Calculated properties

AsBaPPd₂ (space group P4mm, #99), applied [001]–[100] shear of +4.5%; r²SCAN+rVV10; average DOS within approximately ±0.2 eV of the Fermi level 0.315 states/eV per atom
HfZr3O8 (space group Pmm2); PBE; lowest optical-branch frequency at the BZ center (negative for an imaginary mode) 57.13 1/cm
B1 CsI, +3% equibiaxial strain in (111); PBEsol (remark: without LO-TO splitting); highest Γ-point phonon frequency 60 1/cm; vs observed: unstrained CsI (Pm-3m): highest zone-centre phonon 63.71 cm⁻¹ (measured phonon dispersion)
AlAs, ε_biax = -3% in the (001) plane, all other strains zero; GW (G0W0@LDA); theoretical minimum vertical band gap 2.791 eV; vs observed: unstrained AlAs (zinc blende, F-43m): smallest direct gap 3.03 eV (300 K)
Ge₄Ni₃Pd (space group Pm, #6), uniaxial [100] strain of -1.6%; PBE; mean atomic volume 14.4 Å3/atom
CrN₄Ta₃ (space group R3̄m, #166); PBE; density 13.07 g cm⁻³; ⟨d_NN⟩ 2.167 Å; unit cell dimension a 3.089 Å; lattice parameter c 30.01 Å; mean distance between the tantalum site and the 6 closest atoms 2.201 Å
CoPtSi₂ (space group P2₁, #4), +2.25% equibiaxial strain in (010); PBE; average DOS within approximately ±0.2 eV of the Fermi level 0.379 states/eV per atom; total energy per atom referenced to zero strain 4.899 meV/atom; mean in-plane normal stress in the tension-positive convention 2.278 GPa
GeSSeSn (space group Pm, #6); rev-vdW-DF2; shortest Se–neighbor distance in the first coordination shell 2.581 Å; longest Se bond length in the first coordination shell 2.817 Å
ilmenite TiFeO3 (space group R-3), +2.4% biaxial strain in the (0001) plane; PBE; unit cell dimension a 5.206 Å; lattice parameter c 13.77 Å; density 4.677 g cm⁻³; ⟨d_NN⟩ 1.955 Å; shortest O–neighbor distance in the first coordination shell 1.923 Å; longest O bond length in the first coordination shell 2.183 Å; vs observed: unstrained TiFeO3 (ilmenite, R-3): a = 5.082, c = 14.027 Å, density 4.788 g/cm³
Nb₂O₅ (space group I4/mmm, #139); HSE06@PBE; theoretical energy gap 2.90 eV; vs observed: Nb2O5 (orthorhombic, Pbam): band gap 3.5 eV
BrNi₂P (space group P4̄m2, #115); PBE; mean atomic volume 17.7 Å3/atom
AlB₂N₂P (space group P3m1, #156); HSEsol; theoretical minimum vertical band gap 2.163 eV
O₄TaY (space group P2₁, #4), +1% equibiaxial strain in (010); PBE; total energy per atom referenced to zero strain 1.752 meV/atom; mean in-plane normal stress in the tension-positive convention 2.547 GPa
NbWSe4 (space group P-6m2); rev-vdW-DF2; formation energy -0.70 eV per atom
Nd₂O₂Se (space group P3̄m1, #164), -1% equibiaxial strain in (0001); PBEsol; net magnetic moment μ 1.20 μ_B/atom
BN (space group P6₃/mmc, #194), +1% equibiaxial strain in (0001); vdW-DF-cx (remark: without LO-TO splitting); highest Γ-point phonon frequency 1294 1/cm; vs observed: unstrained BN (hexagonal, AA' stacking, P63/mmc): highest zone-centre phonon 1367 cm⁻¹ (infrared spectroscopy)